Simulation summary

PET-OMat-S (machine-learned potential) gives Ti5Ru in Cmmm a polycrystalline shear modulus in the Voigt-Reuss-Hill approximation of 46.31 GPa, an isotropic Young's modulus in the Voigt–Reuss–Hill (VRH) scheme of 123.7 GPa, an isotropic Poisson ratio (VRH) of 0.335, a speed of sound (longitudinal, polycrystalline) of 5.696 km s⁻¹, a polycrystalline shear wave velocity of 2.836 km s⁻¹ and a Debye temperature from elastic constants of 373.2 K.
DFT (PBEsol) predicts that SrZrRh2 in P4/mmm (remark: without LO-TO splitting) has a highest-frequency Γ mode without LO–TO splitting of 208 cm⁻¹.
vdW-DF3-opt2 gives Ga4PAsSb2 in Pmm2 (uniaxial strain ∥ [010]: +0.75%) an energy relative to the unstrained structure of 0.254 meV/atom and a uniaxial stress σ (positive in tension) of 0.669 GPa.
r2SCAN+SOC gives Ba2AuCu in R3m (uniaxial strain ∥ [1-100]: -2.4%) a density of states within about 0.2 eV of the Fermi energy of 0.675 states/eV per atom and a Fermi velocity averaged over the Fermi surface of 3.347 10⁵ m/s.
rev-vdW-DF2 gives MgMnSe2 in Cm (remark: not the ground state) a maximum atom-resolved spin moment of 4.286 Bohr magnetons.
HSE06 hybrid DFT predicts that HfTiNbN3 in I4mm (at 4.5 GPa) has a cell volume per atom of 10 Å³ per atom.
DFT (PBEsol) gives BaAuO4 in P-1 (cell parameters taken from BaCuO4) (remark: without LO-TO splitting) a highest-frequency Γ mode without LO–TO splitting of 1171 cm⁻¹.
HSE06 hybrid DFT predicts that InAl3As2Sb2 in R3m (under 6 GPa) has a (V − V0)/V0 of -7.999 %.
DFT-LDA gives YNi2Al in P4/mmm a density of states within about 0.2 eV of the Fermi energy of 0.614 states/eV per atom and a Fermi velocity averaged over the Fermi surface of 4.555 10⁵ m/s.
optB88-vdW predicts that Ga2Al5As5Bi2 in R3m has a density of states within about 0.4 eV of the Fermi energy of 0.103 states/eV per atom.
r2SCAN meta-GGA predicts that Cd4HgTe5 in R3m has a me* of 0.06 m_0.
Experiment gives unstrained NbGa3 (I4/mmm) a volume of 15.65 Å³/atom (293 K, diffraction). r2SCAN+rVV10 gives NbGa3 in I4/mmm (+1.6% uniaxial strain along [001]) a cell volume per atom of 16 Å³ per atom.